In experiments on unstrained AgCNS (C2/c), the highest zone-centre phonon is 2150 cm⁻¹ (powder, Raman).
Q: What does PBEsol give for orthorhombic AgCNS (space group Pnnm) (-3% biaxial strain in the (001) plane, other dimensions held) (remark: without LO-TO splitting)?
A: The highest zone-center phonon is 2141 cm⁻¹.

Q: What does PBEsol give for Be2SrAs2 (space group I4/mmm, No. 139) (remark: without LO-TO splitting)?
A: The highest zone-center phonon is 520 cm⁻¹.

In the lab, CdTe (F-43m) shows a highest zone-centre phonon of 141 cm⁻¹ (Raman scattering).
Q: What does PET-MAD-S 1.6 (machine-learned potential) give for cinnabar CdTe (remark: without LO-TO splitting)?
A: The highest zone-center phonon is 159 cm⁻¹.

Q: What does PBEsol give for CsBrI2 (space group R-3m, No. 166) (remark: without LO-TO splitting)?
A: The highest zone-center phonon is 150 cm⁻¹.

Q: What does r²SCAN give for Sn5SSe2Te2 (space group R3m, No. 160) (fixed Ge5SSe2Te2 cell) (remark: without LO-TO splitting)?
A: The highest zone-center phonon is 217 cm⁻¹.

Q: What does PBEsol give for Rb4HCl3 (space group Cmmm) (at 6 GPa) (remark: without LO-TO splitting)?
A: The highest zone-center phonon is 681 cm⁻¹.

Q: What does PET-OMat-S+D3(BJ) (machine-learned potential) give for AuAgCs2Te2 (space group P-6m2, No. 187) (-0.5% uniaxial strain parallel to [0001]) (remark: without LO-TO splitting)?
A: The highest zone-center phonon is 141 cm⁻¹.

Q: What does PBEsol give for FeSi-type RuSi (+0.5% uniaxial strain parallel to [110]) (remark: without LO-TO splitting)?
A: The highest zone-center phonon is 446 cm⁻¹.

Q: What does HSE06 give for Au5Pt (space group Cmmm, No. 65) (biaxial ε∥ = -3.6%, (100) plane) (remark: without LO-TO splitting)?
A: The highest zone-center phonon is 167 cm⁻¹.

Q: What does SevenNet-l3i5 (machine-learned potential) give for AgScZr2 (space group Pmm2) (remark: without LO-TO splitting)?
A: The highest zone-center phonon is 191 cm⁻¹.

Task: estimate the PBEsol result for Nb2Ta3HfC6 (space group P3m1, No. 156) (remark: without LO-TO splitting).
Answer: highest zone-center phonon 686 cm⁻¹

Q: What does vdW-DF3-opt1 give for ZnRu2W (space group Fm-3m, No. 225) (external pressure of 5 GPa) (remark: without LO-TO splitting)?
A: The highest zone-center phonon is 251 cm⁻¹.

Task: estimate the r²SCAN result for MgHg4Se2Te3 (space group R3m) (on the lattice of CdHg4Se2Te3) (remark: without LO-TO splitting).
Answer: highest zone-center phonon 256 cm⁻¹

Q: What does PBEsol give for W5V3 (space group Im-3m, No. 229) (remark: without LO-TO splitting)?
A: The highest zone-center phonon is 301 cm⁻¹.

In the lab, MgSO4 (Pnma) shows a highest zone-centre phonon of 1256 cm⁻¹ (powder, Raman spectroscopy).
Q: What does PBEsol give for MgSO4 (space group Pmn21, No. 31) (remark: without LO-TO splitting)?
A: The highest zone-center phonon is 1209 cm⁻¹.

Task: estimate the HSE06+D3(BJ) result for C4N6 (space group Cmce, No. 64) (external pressure of 4 GPa) (remark: without LO-TO splitting).
Answer: highest zone-center phonon 2427 cm⁻¹

Q: What does r²SCAN give for AuNb3 (space group Pm-3n, No. 223) (biaxial ε∥ = -0.5%, (110) plane) (remark: without LO-TO splitting)?
A: The highest zone-center phonon is 220 cm⁻¹.

Q: What does r²SCAN give for PbCsBr3 (space group I4/mcm, No. 140) ((110)-plane biaxial strain: +1.6%, cell clamped out of plane) (remark: without LO-TO splitting)?
A: The highest zone-center phonon is 150 cm⁻¹.

Q: What does HSE06 give for Zr2N2Se (space group P63/mmc, No. 194) (biaxial ε∥ = -0.5%, (0001) plane) (remark: without LO-TO splitting)?
A: The highest zone-center phonon is 663 cm⁻¹.

Task: estimate the MACE-MPA-0 (machine-learned potential) result for FeTa5 (space group Cmmm, No. 65) (remark: without LO-TO splitting).
Answer: highest zone-center phonon 184 cm⁻¹

Q: What does BEEF-vdW give for PbZr3Ca4O12 (space group Im-3m, No. 229) (remark: without LO-TO splitting)?
A: The highest zone-center phonon is 807 cm⁻¹.

Q: What does HSE12s give for NbCo2Si2 (space group I4/mmm, No. 139) (fixed Co2HfSi2 cell) (remark: without LO-TO splitting)?
A: The highest zone-center phonon is 537 cm⁻¹.

Q: What does PBEsol give for β-Ag2CdI4 (space group I-42m, No. 121) (remark: without LO-TO splitting)?
A: The highest zone-center phonon is 144 cm⁻¹.

Task: estimate the HSE06 result for PtFe5 (space group Cmmm, No. 65) (remark: doubtful: the run may have ended in a false, metastable or unconverged electronic or spin state; without LO-TO splitting).
Answer: highest zone-center phonon 283 cm⁻¹

Task: estimate the PBEsol result for rhombohedral perovskite AlLaO3 (+1.5% [1-100]/[11-20] shear strain) (remark: without LO-TO splitting).
Answer: highest zone-center phonon 751 cm⁻¹

Task: estimate the r²SCAN result for SnCd3SSe3 (space group R3m) (remark: without LO-TO splitting).
Answer: highest zone-center phonon 222 cm⁻¹

Q: What does PET-MAD-S 1.6 (machine-learned potential) give for Hg2Zn2SeTe3 (space group P3m1, No. 156) (biaxial ε∥ = -2.4%, (10-10) plane) (remark: without LO-TO splitting)?
A: The highest zone-center phonon is 198 cm⁻¹.

Q: What does MACE-MPA-0+D3(BJ) (machine-learned potential) give for HOF (space group P212121, No. 19) (external pressure of 4 GPa) (remark: doubtful: it relaxed to a cell whose proportions differ from the given one's by over 8%; without LO-TO splitting)?
A: The highest zone-center phonon is 2896 cm⁻¹.

Q: What does r²SCAN give for NaLiSO4 (space group I-4, No. 82) (remark: without LO-TO splitting)?
A: The highest zone-center phonon is 1116 cm⁻¹.

Q: What does MACE-MPA-0+D3(BJ) (machine-learned potential) give for Cu2Bi2O2SSe (space group P4mm) (+2.4% uniaxial strain along [001]) (remark: without LO-TO splitting)?
A: The highest zone-center phonon is 420 cm⁻¹.

Q: What does PET-MAD-S 1.6 (machine-learned potential) give for KIF (space group I4/mmm, No. 139) (remark: without LO-TO splitting)?
A: The highest zone-center phonon is 303 cm⁻¹.

Task: estimate the MACE-MPA-0 (machine-learned potential) result for La6N4SO (space group C2/m, No. 12) (remark: without LO-TO splitting).
Answer: highest zone-center phonon 349 cm⁻¹